Compound, Space group, System, Theory, Calculated minimum vertical band gap [eV], experiment
Al3P2As, Pmm2, +3.6% shear strain between [001] and [100], HSE06@PBE, 2.045, -
AgInSeS, "I2₁2₁2₁, No. 24", "biaxial ε_∥ = +1%, (010) plane", HSE06@PBE, 1.040, -
ScIn₂B₃N₆, "P31m, No. 157", -, DFT (PBE), 1.850, -
inverse spinel Mg2SnO4, Imma, -, DFT (PBE), 2.581, -
ZrSi3C4, P3m1, -, revPBE, 1.232, -
SiGe, "Pmma, No. 51", -, GW (G0W0 from PBE), 1.049, -
GeSi2O6, C2, -, HSE06@PBE, 6.643, -
Mg₂Zn₂S₃Se, "P3m1, No. 156", -, GW (G0W0 from PBE), 2.933, -
Al₂PSb, "R3m, No. 160", -, DFT (PBE), 0.325, -
SnGe₃S₄, "Pm, No. 6", -, HSE03, 1.646, "Ge0.75Sn0.25S (Pnma): smallest direct gap = 1.43 eV (nanostructure, diffuse reflectance)"
BiAlSe₃, "R3c, No. 161", -, PBE0, 2.374, -
HfPtS₄, "P2/m, No. 10", "biaxial ε_∥ = -2.4%, (100) plane", HSE06@PBE, 1.716, -
BiSb3Se6, -, sheet, PBE0@PBE, 1.940, -
YAgSTe, Pmm2, -, DFT-LDA, 0.586, -
Al₂B₃N₅, "Cm, No. 8", -, GW (G0W0 from PBE), 4.404, -
Sn3PbS2Se2, -, sheet, DFT (PBE), 1.155, -